First-principles data

Formula & Symmetry & System & observed & Method & Remark & Result \\
\hline
CsCl-type ruthenium aluminide & - & - & shear modulus = 106 GPa (polycrystal, experimental column of Table 8), Young's modulus = 267 GPa & r2SCAN & - & DOS within ~0.2 eV of E_F 0.757 states/eV per atom; mean Fermi velocity ⟨v_F⟩ 5.815 10⁵ m/s; arithmetic mean of the Voigt and Reuss shear moduli 118.6 GPa; Young's modulus (Voigt–Reuss–Hill average) 302.4 GPa; C11 351.8 GPa; C12 160.1 GPa \\
PtSeS & P-3m1 & - & - & PBE+D3(BJ) & - & mass density 9.198 g/cm^3; average nearest-neighbor distance ⟨d_NN⟩ 2.461 Å; a-axis length 3.673 Å; lattice constant c 9.460 Å; mean distance d_avg of the 6 nearest atoms from the Pt site 2.461 Å \\
trigonal yttrium scandium indium phosphide (Y3Sc2InP6) & P3m1 & - & - & r2SCAN & - & C33 162.3 GPa; C44 50.43 GPa; Hill-averaged Poisson ratio 0.257; polycrystalline longitudinal sound velocity 6.200 km s⁻¹; transverse elastic wave velocity in the polycrystal 3.548 km s⁻¹; Debye temperature from elastic wave velocities 423.9 K \\
hexagonal FeBC & P63mc & - & - & PET-OMat-S (machine-learned potential) & - & compression modulus 153 GPa \\
trigonal Nb4CN3 & P3m1 & -2.25% biaxial strain in the (0001) plane & - & PBE & - & a-axis length 3.146 Å; lattice constant c 12.17 Å; mass density 6.778 g/cm^3; average nearest-neighbor distance ⟨d_NN⟩ 2.004 Å; minimum distance from Nb to its nearest neighbors 1.975 Å; distance from niobium to the furthest atom in its first coordination sphere 2.113 Å \\
monoclinic ordered Sn0.25Ge0.75Se & Pm & -1.2% uniaxial strain along [010] & - & rev-vdW-DF2 & - & direction-averaged hole mass m_h (harmonic mean) 0.323 m_e; energy difference ΔE with respect to the unstrained lattice 0.565 meV/atom; σ (uniaxial, tension positive) -0.613 GPa \\
H4MnO2BrCl & Cm & +1% uniaxial strain along [010] & - & HSE06 & - & calculated bandgap energy 4.63 eV \\
orthorhombic scandium aluminum niobium oxide (ScAlNb2O8) & C222 & +3.6% biaxial strain in the (010) plane, other dimensions held & - & optB88-vdW & doubtful & CBM effective mass 0.50 m_e \\
tetragonal barium tantalum titanium oxide (Ba2TaTiO6) & P4/mmm & - & - & MACE-MPA-0 (machine-learned potential) & - & average volume per atom 13.8 Å^3/atom \\
V2RuCoSi2 & R-3m & - & - & SevenNet-0 (machine-learned potential) & - & arithmetic mean of the Voigt and Reuss shear moduli 30.70 GPa; Young's modulus (Voigt–Reuss–Hill average) 87.09 GPa; C11 181.3 GPa; C12 162.1 GPa; C13 170.0 GPa; C33 295.3 GPa \\
cubic ordered Ge0.5Sn2.5N4 & F-43m & +1.5% uniaxial strain along [001] & - & r2SCAN & - & energy difference ΔE with respect to the unstrained lattice 1.842 meV/atom; σ (uniaxial, tension positive) 3.285 GPa \\
tetragonal potassium sodium scandium fluoride (K2NaScF6) & P4/mmm & P4/mmm order with 67% unlike pairs & - & PBE0 & doubtful: it includes the strain energy of another functional's geometry & E − E(Fm-3m ordering) 59.37 meV/atom \\
rhombohedral iron aluminum oxide (Fe3AlO6) & R3 & +1.6% uniaxial strain along [0001] & - & PBE & - & mean lateral strain ε_lat -0.399 % \\
A15 GaMo3 & - & +2% biaxial strain in the (001) plane & - & PET-MAD-S 1.6 (machine-learned potential) & - & energy difference ΔE with respect to the unstrained lattice 15.53 meV/atom; avg. in-plane stress (+ = tension) 8.282 GPa \\
Nb2CSb MAX phase & P63/mmc & - & - & r2SCAN & - & frequency of the lowest Γ-point optical mode (negative values denote imaginary frequencies) 87.14 1/cm \\
tetragonal GdOBr (gadolinium oxybromide) & P4/nmm & -1% biaxial strain in the (001) plane & - & PBE+D3(BJ) & - & average volume per atom 20.1 Å^3/atom \\